First-principles data

Crystal, Space group, System, Functional, Remark, Result, measured
ScCo₂ZnGe₂ (scandium cobalt zinc germanide), P3̄m1, -, DFT-r2SCAN, -, lattice constant a 3.972 Å; lattice constant c 6.273 Å; density 7.237 g/cm³; mean distance to the nearest neighbour 2.462 Å, -
NaAgGa₂Te₄ (sodium silver gallium telluride), I4̄, (001) in-plane biaxial strain of -2.25%, DFT-HSE06, -, lattice constant a 6.508 Å; lattice constant c 12.16 Å; density 5.033 g/cm³; mean distance to the nearest neighbour 2.696 Å; shortest distance from Te to its first shell of neighbours 2.627 Å; longest distance from Te to its first shell of neighbours 2.963 Å, -
Ba₂RhNbO₆ (barium rhodium niobium oxide), Fm3̄m, -, DFT-r2SCAN, -, lattice constant a 8.098 Å; density 7.085 g/cm³; mean distance to the nearest neighbour 2.173 Å, -
Ta₅Al intermetallic, Cmmm, -, DFT-r2SCAN, -, lattice constant a 4.522 Å; lattice constant b 13.62 Å; lattice constant c 3.438 Å; density 14.62 g/cm³; mean distance to the nearest neighbour 2.815 Å; mean distance from Ta to its 8 nearest neighbours 2.842 Å, -
wurtsalt ZnZrN₂, -, (0001) in-plane biaxial strain of -1.5%, DFT-r2SCAN, -, lattice constant a 3.232 Å; lattice constant c 5.325 Å; density 6.366 g/cm³; mean distance to the nearest neighbour 2.028 Å; shortest distance from Zr to its first shell of neighbours 2.118 Å; longest distance from Zr to its first shell of neighbours 2.315 Å, -
Sr₄As₂ClBr, P2/m, -, DFT-r2SCAN, -, lattice constant a 7.718 Å; lattice constant b 4.534 Å; lattice constant c 7.852 Å; density 3.955 g/cm³; mean distance to the nearest neighbour 3.120 Å; β of the conventional cell 109.8 °, -
SrLa₂Hg₃ intermetallic, P4/mmm, -, DFT-r2SCAN, -, lattice constant a 3.924 Å; lattice constant c 11.80 Å; density 8.843 g/cm³; mean distance to the nearest neighbour 3.373 Å; shortest distance from La to its first shell of neighbours 3.345 Å; longest distance from La to its first shell of neighbours 3.374 Å, -
ZrTe (zirconium telluride), P4/nmm, -, r2SCAN+D3(BJ), -, lattice constant a 3.776 Å; lattice constant c 7.043 Å; density 7.237 g/cm³; mean distance to the nearest neighbour 2.937 Å; shortest distance from Zr to its first shell of neighbours 2.937 Å; longest distance from Zr to its first shell of neighbours 3.228 Å, -
Zn5SSe3Te, Imm2, -, DFT-r2SCAN, -, lattice constant a 4.039 Å; lattice constant b 4.040 Å; lattice constant c 28.39 Å; density 5.186 g/cm³; mean distance to the nearest neighbour 2.449 Å, -
Cu₅In intermetallic, P2/m, -, DFT-r2SCAN, "doubtful: the k-mesh, or the interpolation on it, may be too coarse", lattice constant a 3.837 Å; lattice constant c 5.661 Å, -
TaPt2S3Se3, P3m1, -, r2SCAN+D3(BJ), -, lattice constant a 3.563 Å; lattice constant c 16.84 Å; density 8.113 g/cm³; mean distance to the nearest neighbour 2.462 Å; shortest distance from Pt to its first shell of neighbours 2.399 Å; longest distance from Pt to its first shell of neighbours 2.474 Å, -
BaIrF₆ (barium iridium fluoride), R3̄m, (112̄0) in-plane biaxial strain of -1.5%, DFT-r2SCAN, -, lattice constant a 7.444 Å; lattice constant c 7.141 Å; density 6.346 g/cm³; mean distance to the nearest neighbour 2.036 Å; shortest distance from Ba to its first shell of neighbours 2.717 Å; longest distance from Ba to its first shell of neighbours 2.841 Å, -
La2GaAl2Ge, Amm2, -, DFT-r2SCAN, -, lattice constant a 8.979 Å; lattice constant b 4.312 Å; lattice constant c 7.482 Å; density 5.436 g/cm³; mean distance to the nearest neighbour 2.777 Å; mean distance from Ge to its 3 nearest neighbours 2.492 Å, -
MoN₂ (molybdenum nitride), P6₃/mmc, at p = 20 GPa, DFT-r2SCAN, -, lattice constant a 2.852 Å; lattice constant c 7.655 Å; density 7.635 g/cm³; mean distance to the nearest neighbour 1.593 Å; shortest distance from N to its first shell of neighbours 1.361 Å; longest distance from N to its first shell of neighbours 1.361 Å, -
Zr3C2N, P-3m1, -, DFT-PBEsol, -, lattice constant a 3.278 Å; lattice constant c 8.025 Å; density 6.932 g/cm³; mean distance to the nearest neighbour 2.300 Å, -
Ca₂Pd₄SiGeAs₂, Amm2, -, DFT-r2SCAN, "doubtful: the k-mesh, or the interpolation on it, may be too coarse", lattice constant a 6.045 Å; lattice constant b 5.992 Å, -
YAP (YAlO₃), -, (001) in-plane biaxial strain of -2.4%, DFT-r2SCAN, -, lattice constant a 5.198 Å; lattice constant b 7.201 Å; lattice constant c 5.269 Å; density 5.520 g/cm³; mean distance to the nearest neighbour 1.951 Å; shortest distance from Y to its first shell of neighbours 2.253 Å, "YAlO3 (perovskite, Pnma): a = 3.68 Å (pseudocubic one-formula cell, on the paper's own axes); unstrained YAlO3 (orthorhombic perovskite, Pnma): density = 5.35 g/cm³"
ordered Mg₀.₅Cd₀.₅O, R3m, -, DFT-r2SCAN, -, lattice constant a 3.370 Å; lattice constant c 17.02 Å; density 5.020 g/cm³; mean distance to the nearest neighbour 2.022 Å; shortest distance from Mg to its first shell of neighbours 1.944 Å; longest distance from Mg to its first shell of neighbours 2.031 Å, -
Cu₂GeS₃, Cmc2₁, -, DFT-r2SCAN, -, lattice constant a 11.09 Å; lattice constant b 6.437 Å; lattice constant c 6.149 Å; density 4.477 g/cm³; mean distance to the nearest neighbour 2.244 Å; shortest distance from Cu to another atom 2.278 Å, "Cu2GeS3 (cubic, F-43m): density = 4.36 g/cm³ (X-ray density, X-ray diffraction)"
Li₂ThSnSe₄ (lithium thorium tin selenide), P2/m, (001) in-plane biaxial strain of -3%, DFT-r2SCAN, -, lattice constant a 6.663 Å; lattice constant b 4.096 Å; lattice constant c 7.467 Å; density 5.878 g/cm³; mean distance to the nearest neighbour 2.850 Å; shortest distance from Li to its first shell of neighbours 2.815 Å, -
Na₄HgP₂ (sodium mercury phosphide), R3̄m, -, DFT-r2SCAN, -, lattice constant a 4.970 Å; lattice constant c 25.53 Å; density 3.234 g/cm³; mean distance to the nearest neighbour 2.688 Å, "a = 5.008, c = 25.447 Å (diffraction)"
InS, Pnnm, -4.5% biaxial strain in the (010) plane, DFT-r2SCAN, -, lattice constant a 4.496 Å; lattice constant b 10.86 Å; lattice constant c 3.785 Å; density 5.277 g/cm³; mean distance to the nearest neighbour 2.537 Å; shortest distance from S to its first shell of neighbours 2.537 Å, "InS (Pnnm): a = 4.443, b = 10.642, c = 3.94 Å (diffraction, on the paper's own axes); unstrained InS (Pnnm): density = 5.18 g/cm³"
NbVO5, Ama2, +1.2% biaxial strain in the (001) plane, DFT-r2SCAN, -, lattice constant a 9.586 Å; lattice constant b 7.820 Å; lattice constant c 7.589 Å; density 2.614 g/cm³; mean distance to the nearest neighbour 1.702 Å; shortest distance from V to its first shell of neighbours 1.700 Å, -
Mg2BrI3, Pm, -, HSE06+D3, -, lattice constant a 6.973 Å; lattice constant b 4.084 Å; lattice constant c 7.048 Å; density 4.213 g/cm³; mean distance to the nearest neighbour 2.806 Å; β of the conventional cell 90.46 °, -